DFT results

formula  space group  system  method  remark  result  observed
rock-salt zinc monoxide  Fm3̄m, no. 225  -  PBE0@PBE  -  theoretical largest gap near EF 3.195 eV; theoretical highest occupied to lowest unoccupied eigenvalue gap 3.195 eV  ZnO (hexagonal): band gap = 3.2 eV (300 K, direct)
Sn₂ZnO₃  -  neutral O vacancy (next to 1 Sn and 3 Zn) in a sheet, 36-atom supercell  DFT-PBE  -  theoretical largest gap near EF 1.828 eV; theoretical highest occupied to lowest unoccupied eigenvalue gap 1.828 eV  -
tetragonal strontium titanium trioxide  -  neutral O vacancy (4-fold site), 40-atom supercell  rSCAN  doubtful: the moment doesn't fit the electron count, so bands are partly filled on this k-mesh  theoretical largest gap near EF 2.392 eV; theoretical highest occupied to lowest unoccupied eigenvalue gap 0.000 eV  undoped SrTiO3 (perovskite, I4/mcm): band gap = 3.26 eV (single crystal, 3 K, optical absorption)
SnOS  P213  neutral S vacancy, 24-atom cell  HSE06@PBE  -  theoretical largest gap near EF 0.442 eV; theoretical highest occupied to lowest unoccupied eigenvalue gap 0.297 eV  -
orthorhombic tridymite (silicon(IV) oxide)  C222₁, no. 20  -  rSCAN  -  theoretical largest gap near EF 6.129 eV; theoretical highest occupied to lowest unoccupied eigenvalue gap 6.129 eV  SiO2 (amorphous): band gap = 8.8 eV (photoconductivity threshold taken as the gap)
rhombohedral sodium yttrium sulfide  R3̄m, no. 166  substitutional Bi on the Y site, on 1 of 7 sublattice sites  HSE06@PBE  -  theoretical largest gap near EF 3.416 eV; theoretical highest occupied to lowest unoccupied eigenvalue gap 3.416 eV  NaYS2 (R-3m): optical gap = 4.01 eV (at room temperature, from photoluminescence excitation spectra, on an Eu-doped single crystal)
ScAl2InO6  R3  neutral Al vacancy (site 1 of 2), 40-atom cell  DFT (LDA)  -  theoretical largest gap near EF 3.050 eV; theoretical highest occupied to lowest unoccupied eigenvalue gap 0.115 eV  -
MnCr2S4  I41/amd  Al substituting for Mn, 1 in 4  r²SCAN0  doubtful: the moment doesn't fit the electron count, so bands are partly filled on this k-mesh  theoretical largest gap near EF 1.691 eV; theoretical highest occupied to lowest unoccupied eigenvalue gap 0.000 eV; total spin moment per cell 9.5 Bohr magnetons; largest local spin magnetic moment μ_spin 4.462 Bohr magnetons  -
wurtzite aluminium arsenide  P6₃mc, no. 186  -  rSCAN  -  theoretical largest gap near EF 2.098 eV; theoretical highest occupied to lowest unoccupied eigenvalue gap 2.098 eV  AlAs (F-43m): band gap = 2.2 eV (0 K)
orthorhombic Pb₂FeNbO₆  Pmm2, no. 25  substitutional N on the O site (next to 2 Nb), N doping level: 8.33%  HSE03  not the ground state; doubtful: the moment doesn't fit the electron count, so bands are partly filled on this k-mesh  theoretical largest gap near EF 0.676 eV; theoretical highest occupied to lowest unoccupied eigenvalue gap 0.000 eV; total spin moment per cell 9.25 Bohr magnetons; largest local spin magnetic moment μ_spin 4.053 Bohr magnetons  undoped PbFe0.5Nb0.5O3 (perovskite, Cm): band gap = 2.55 eV (powder, UV-Vis spectroscopy)
tetragonal ordered W₀.₅Mo₀.₅O₃  P4mm, no. 99  neutral O vacancy (next to 1 Mo), 32-atom supercell  DFT-PBE  -  theoretical largest gap near EF 0.389 eV; theoretical highest occupied to lowest unoccupied eigenvalue gap 0.000 eV  -
cubic anhydrous calcium sulfate  F4̄3m, no. 216  neutral O vacancy, 24-atom supercell  hybrid DFT (HSE06)  -  theoretical largest gap near EF 5.503 eV; theoretical highest occupied to lowest unoccupied eigenvalue gap 5.503 eV  -